Computed values

compound  space group  case  experiment  method  volume [Å³ per atom]
güggenite (MgCu$_2$O$_3$)  -  +1.5% (001) biaxial strain  unstrained MgCu2O3 (Pmmn): volume = 9.94 Å³/atom (diffraction)  DFT-PBEsol  10.1
hexagonal LiAg$_3$  P6$_3$/mmc  -  -  PBE+D3(BJ)-ATM  16.3
trigonal MgZn$_2$O$_3$  P3m1  at 4 GPa  -  SevenNet-0 (machine-learned potential)  12.0
rutile MgF$_2$  P4$_2$/mnm  -3.6% (001) biaxial strain  unstrained MgF2 (P42/mnm): volume = 10.87 Å³/atom (diffraction)  DFT (LDA)  10.0
Fe2OSe  Cmmm  -1% biaxial strain in the (001) plane  -  PET-OMat-S (machine-learned potential)  15.4
monoclinic MoMnN  P2/c  -  -  PET-OMat-S (machine-learned potential)  11.1
Zn2SSe  P-4m2  -1% biaxial strain in the (001) plane  -  Stillinger-Weber (force field)  21.3
zinc-blende GaP  F-43m  -  volume = 20.24 Å³/atom (diffraction)  LAK  21.0
cubic Sb$_2$Sn$_2$O$_7$  Fd$\bar{3}$m  -  -  SevenNet-0 (machine-learned potential)  13.6
hexagonal Pd$_2$Si  P$\bar{6}$2m  -  volume = 13.94 Å³/atom (diffraction)  WC  14.0
orthorhombic GeF$_2$  P2$_1$2$_1$2$_1$  -  volume = 16.73 Å³/atom (diffraction)  rev-vdW-DF2  15.7
orthorhombic BaMgTe$_2$O$_7$  Ama2  -1.5% [100] uniaxial strain  unstrained BaMgTe2O7 (Ama2): volume = 14.04 Å³/atom (296 K, diffraction)  DFT-PBE  14.6
rhombohedral CdGeN$_2$  R3m  +1% (0001) biaxial strain  -  DFT-PBE  14.3
rhombohedral Y$_2$Ni$_3$AsCl  R3m  -  -  MACE-MPA-0 (machine-learned potential)  18.0
hexagonal BaVS$_3$  P6$_3$/mmc  -  volume = 22.06 Å³/atom (diffraction)  SevenNet-l3i5 (machine-learned potential)  22.4
rock-salt KBr  Fm-3m  -  volume = 35.94 Å³/atom (diffraction)  DFT-r2SCAN  36.1
orthorhombic In$_2$GaP$_3$  Imm2  +0.8% [010] uniaxial strain  -  DFT-PBEsol  23.6
AlB2-type TiB2  P6/mmm  -  volume = 8.59 Å³/atom (diffraction)  WC  8.4
cubic SbBa$_3$  Fm$\bar{3}$m  -  -  MACE-MPA-0 (machine-learned potential)  42.9
demicheleite-(I) (BiSI)  Pnma  -1.5% uniaxial strain along [010]  unstrained BiSI (Pnma): volume = 29.62 Å³/atom (diffraction)  PBE+D3(BJ)  29.8
tetragonal GeInSbS$_4$  I$\bar{4}$m2  -  -  optB88-vdW  23.5
simple cubic Si  -  -  Si (Fd-3m): volume = 20.02 Å³/atom (298 K, diffraction)  DFT-PBE  16.2
HfMoNi  Imma  -1.5% biaxial strain in the (001) plane  -  DFT-PBEsol  15.3
trigonal GaAlNAs  P3m1  -  -  DFT-PBEsol  16.5
chalcopyrite CuInSe$_2$  -  at 4 GPa  CuInSe2 (I-42d) at ambient pressure: volume = 24.29 Å³/atom (diffraction)  SevenNet-l3i5+D3(BJ) (machine-learned potential)  23.1
WMoTe4  P-6m2  at 2 GPa  -  rev-vdW-DF2  24.5
trigonal Ga$_2$AlP$_2$As  P3m1  +1% [1$\bar{1}$00] uniaxial strain  -  DFT-PBE  22.2
cubic LaAlO$_3$  Pm$\bar{3}$m  +1.2% (111) biaxial strain  unstrained LaAlO3 (Pm-3m): volume = 11.11 Å³/atom (diffraction)  MACE-MPA-0 (machine-learned potential)  11.3
monoclinic ordered Hf$_{0.5}$Ti$_{0.5}$WN$_2$O$_2$  Cm  -  -  DFT-PBE  13.4
Ru5Rh  P-3m1  -  -  DFT-PBE  13.8
trigonal W$_2$NbCrN$_4$  P3m1  -  -  PET-OMat-S (machine-learned potential)  10.1
hexagonal Pd$_2$CuIn  P$\bar{6}$m2  at 4 GPa  -  DFT-PBEsol  15.1